{"formula": "SnB2O3H2", "sg": "No. 157", "case": "at the lattice parameters of SnB2O3F2", "xc": "r2SCAN+rVV10", "remark": "without LO-TO splitting", "ω_max(Γ) [cm⁻¹]": 2316}
{"formula": "In3Ga3AlP7", "sg": "No. 160", "xc": "r2SCAN", "remark": "without LO-TO splitting", "ω_max(Γ) [cm⁻¹]": 449}
{"formula": "sodium hexafluorotantalate", "sg": "No. 132", "xc": "SevenNet-0 (machine-learned potential)", "remark": "without LO-TO splitting", "ω_max(Γ) [cm⁻¹]": 653}
{"formula": "Na2ScO6Br", "sg": "No. 148", "case": "at the lattice parameters of Na2ScO6I", "xc": "SOGGA", "remark": "without LO-TO splitting", "ω_max(Γ) [cm⁻¹]": 665}
{"formula": "hexagonal diamond Si", "sg": "P63/mmc", "case": "-1% uniaxial strain along [0001]", "xc": "r2SCAN", "remark": "without LO-TO splitting", "ω_max(Γ) [cm⁻¹]": 520, "lab value": "unstrained Si (4-layer polytype, P63/mmc): highest zone-centre phonon = 516 cm⁻¹ (powder, Raman at room temperature)"}
{"formula": "Lu2NO", "sg": "No. 166", "xc": "PBEsol", "remark": "without LO-TO splitting", "ω_max(Γ) [cm⁻¹]": 496}
{"formula": "RbZnSb", "sg": "No. 187", "xc": "PBEsol", "remark": "without LO-TO splitting", "ω_max(Γ) [cm⁻¹]": 208}
{"formula": "BaCdOSe", "sg": "P63mc", "xc": "SevenNet-0 (machine-learned potential)", "remark": "without LO-TO splitting", "ω_max(Γ) [cm⁻¹]": 429}
{"formula": "Sn2Pt2S7Te", "sg": "No. 8", "case": "+5.4% [001]/[010] shear strain", "xc": "r2SCAN", "remark": "without LO-TO splitting", "ω_max(Γ) [cm⁻¹]": 337}
{"formula": "L12 TaCo3", "sg": "Pm-3m", "case": "+0.8% biaxial strain in the (111) plane", "xc": "r2SCAN", "remark": "without LO-TO splitting", "ω_max(Γ) [cm⁻¹]": 275}
{"formula": "Sc3Pb", "sg": "P63/mmc", "xc": "LDA", "remark": "without LO-TO splitting", "ω_max(Γ) [cm⁻¹]": 242}
{"formula": "In3AlAs4", "sg": "R3m", "xc": "PET-OMat-S+D3(BJ) (machine-learned potential)", "remark": "without LO-TO splitting", "ω_max(Γ) [cm⁻¹]": 352}
{"formula": "MoSi2-type Au2Al", "xc": "EAM (force field)", "remark": "without LO-TO splitting", "ω_max(Γ) [cm⁻¹]": 225}
{"formula": "CaCdGa3", "sg": "No. 119", "xc": "PET-MAD-S 1.6 (machine-learned potential)", "remark": "without LO-TO splitting", "ω_max(Γ) [cm⁻¹]": 246}
{"formula": "AuAgIn4", "sg": "No. 123", "xc": "r2SCAN", "remark": "without LO-TO splitting", "ω_max(Γ) [cm⁻¹]": 147}
{"formula": "Zr2Ru3PdSi3", "sg": "No. 38", "xc": "PBEsol", "remark": "without LO-TO splitting", "ω_max(Γ) [cm⁻¹]": 407}
{"formula": "hafnium monosulfide", "sg": "No. 109", "xc": "r2SCAN", "remark": "without LO-TO splitting", "ω_max(Γ) [cm⁻¹]": 361}
{"formula": "Ti3AlC", "sg": "Pm-3m", "case": "+2.25% uniaxial strain along [110]", "xc": "HSEsol", "remark": "without LO-TO splitting", "ω_max(Γ) [cm⁻¹]": 743}
{"formula": "HgZn4SSe4", "sg": "R3m", "case": "+0.5% biaxial strain in the (10-10) plane", "xc": "HSE06", "remark": "without LO-TO splitting", "ω_max(Γ) [cm⁻¹]": 312}
{"formula": "Nb3B4", "sg": "Immm", "case": "-0.8% biaxial strain in the (100) plane", "xc": "PBEsol", "remark": "without LO-TO splitting", "ω_max(Γ) [cm⁻¹]": 784}
{"formula": "Ti4MoWAl6", "sg": "No. 12", "case": "+1.6% [010] uniaxial strain", "xc": "PBEsol", "remark": "without LO-TO splitting", "ω_max(Γ) [cm⁻¹]": 366}
{"formula": "YAuOSe", "sg": "P4/nmm", "xc": "PBEsol", "remark": "without LO-TO splitting", "ω_max(Γ) [cm⁻¹]": 502}
{"formula": "NbRh3Ga2", "sg": "No. 123", "xc": "SevenNet-0 (machine-learned potential)", "remark": "without LO-TO splitting", "ω_max(Γ) [cm⁻¹]": 237}
{"formula": "Ca2AuSb", "sg": "No. 225", "xc": "PBEsol", "remark": "without LO-TO splitting", "ω_max(Γ) [cm⁻¹]": 182}